Calculated properties

| compound | space group | system | functional | remark | result | observed |
|---|---|---|---|---|---|---|
| cubic potassium silver gallium fluoride (K2AgGaF6) | Fm-3m | - | HSE06@PBE | - | computed E_g^dir 3.994 eV | - |
| trigonal magnesium nickel oxide (MgNiO2) | P3m1 | - | DFT-PBE | - | formation energy from the elements -1.66 eV/atom | - |
| SnGe | R-3m | - | DFT-r2SCAN | - | density of states N(E) averaged over approximately E_F ± 0.2 eV 0.137 states/eV per atom | - |
| hexagonal In2SSe | P-6m2 | uniaxial [11-20] strain of -1.5% | DFT-HSE06 | - | computed VBM–CBM gap 1.23 eV | - |
| wurtzite HgS | - | - | DFT-PBE | - | lattice parameter a 4.246 Å; c-axis lattice parameter 6.931 Å; volumetric mass density 7.141 g/cm^3; nearest-neighbor distance averaged over all atoms 2.596 Å; min. S–1NN distance 2.596 Å; longest S–X distance (X = first-shell neighbor) 2.610 Å | HgS (phase not stated): density = 8.1 g/cm³ |
| cubic C4Si3Sn | P-43m | under uniaxial strain of -3.6% in the [111] direction, other dimensions fixed | DFT-PBEsol | - | static dielectric constant 11.6 | - |
| monoclinic indium gallium oxide (InGa3O6) | Cm | - | vdW-DF2 | - | computed E_g^dir 1.013 eV | In0.5Ga1.5O3 (alloy, monoclinic beta-Ga2O3 type (dominant), C2/m): band gap = 4.55 eV (film) |
| Sc5YN6 | C2/m | +3% uniaxial strain along [100] | DFT-PBEsol | - | longest Y–X distance (X = first-shell neighbor) 2.397 Å; mean ε_trans -0.563 % | - |
| monoclinic barium lanthanum niobium oxide (Ba2LaNbO6) | C2/m | - | DFT-PBEsol | - | lattice parameter a 10.43 Å; length of lattice vector b 6.037 Å; c-axis lattice parameter 6.130 Å; volumetric mass density 6.332 g/cm^3; nearest-neighbor distance averaged over all atoms 2.168 Å; conventional unit-cell parameter β 125.0 deg | - |
| hexagonal tantalum niobium nitride (TaNbN2) | P-6 | - | DFT-PBE | - | density of states N(E) averaged over approximately E_F ± 0.4 eV 0.130 states/eV per atom | - |
| orthorhombic CHf2N2Ti | Imm2 | ε_biax = +0.75% in the (001) plane | DFT-PBEsol | - | density of states N(E) averaged over approximately E_F ± 0.2 eV 0.316 states/eV per atom; E(ε) − E(0) 1.989 meV per atom; mean in-plane stress (negative in compression) 4.294 GPa | - |
| FeSe | - | sheet | DFT-PBE | doubtful | lattice parameter a 3.678 Å; nearest-neighbor distance averaged over all atoms 2.304 Å; vertical distance between the top and bottom atoms 2.774 Å | - |
| BAlAsSb | Pmm2 | - | DFT-PBEsol | doubtful | density of states N(E) averaged over approximately E_F ± 0.2 eV 0.067 states/eV per atom | - |
| trigonal hafnium tungsten vanadium carbide (HfWVC3) | P-3m1 | ordered, space group P-3m1, 0% unlike pairs | PET-OMat-S (machine-learned potential) | - | volume per atom 10.7 Å³/atom | - |
| trigonal Ge2Si3Sn | P3m1 | - | DFT-PBE | - | volume per atom 23.8 Å³/atom | - |
| trigonal Ni2Al intermetallic | P-3m1 | uniaxial [11-20] strain of +4.5% | DFT-PBEsol | - | density of states N(E) averaged over approximately E_F ± 0.2 eV 0.509 states/eV per atom; E(ε) − E(0) 4.888 meV per atom; uniaxial tensile stress (negative in compression) 5.167 GPa | - |
| SnSb2Te4 | - | sheet, +2.4% biaxial strain in its plane | DFT-r2SCAN | - | electron affinity (EA) 4.60 eV | - |
| tetragonal AsO4Sc | I-4 | - | MACE-MPA-0 (machine-learned potential) | - | formation energy from the elements -2.35 eV/atom | - |
| Pb3Ge2Sn | P3m1 | - | MACE-MPA-0 (machine-learned potential) | doubtful: it relaxed to a cell whose proportions differ from the given one's by over 8% | B_0 29 GPa | - |
| orthorhombic VPtNi intermetallic | Pmmm | +3% equibiaxial strain in (001), other strain components zero | DFT-PBEsol | - | nearest-neighbor distance averaged over all atoms 2.566 Å; min. Ni–1NN distance 2.465 Å; longest Ni–X distance (X = first-shell neighbor) 2.752 Å | - |
| CaMgO6Si2 diopside | - | ε_biax = -2% in the (001) plane | MACE-MPA-0+D3(BJ) (machine-learned potential) | - | volume per atom 10.8 Å³/atom | unstrained CaMgO6Si2 (C2/c): volume = 10.98 Å³/atom (diffraction) |
| cubic GeO4Si | F-43m | - | DFT-r2SCAN | - | computed VBM–CBM gap 4.94 eV | - |
| orthorhombic lithium silver aluminum nitride (Li2AgAlN2) | Pmn2_1 | - | DFT-PBE | - | lattice parameter a 3.218 Å; length of lattice vector b 8.269 Å; c-axis lattice parameter 4.843 Å; volumetric mass density 4.555 g/cm^3; nearest-neighbor distance averaged over all atoms 1.995 Å; min. Ag–1NN distance 2.364 Å | - |
| orthorhombic GeO8Si3 | Immm | +1.5% equibiaxial strain in (001), other strain components zero | DFT-PBEsol | - | computed VBM–CBM gap 3.43 eV | - |